compound; space group; functional; volume [Å³ per atom]; experimental value
NaTaO3; R-3c; SevenNet-0 (machine-learned potential); 12.2; NaTaO3 (Pnma): volume 12.54 Å³/atom (diffraction)
MgZn2O3; P3m1; SevenNet-0 (machine-learned potential); 12.4; -
ordered In0.75Ga0.25N; P-43m; DFT-PBE; 14.9; -
ceria (CeO2); -; DFT-PBEsol; 13.1; volume 13.19 Å³/atom (295 K, diffraction)
CsCl-type nickel monoaluminide; -; SevenNet-0 (machine-learned potential); 12.0; volume 11.96 Å³/atom (diffraction)
Y2CoAgSb2; R3m; DFT-PBEsol; 22.2; -
Ga2AlAsN2; Pm; PET-OMat-S (machine-learned potential); 15.6; -
ordered ZnS0.8Te0.2; I-4m2; DFT-PBEsol; 20.8; -